## SrLiAs (strontium lithium arsenide) (P6̄m2)
DFT (PBEsol) results
mean atomic volume: 23.4 Å³/atom
expt.: SrLiAs (Pnma): volume 23.13 Å³/atom (295 K, diffraction)

## BeZn3SSe3 (P3m1)
SCAN+rVV10 results
mean atomic volume: 20.2 Å³/atom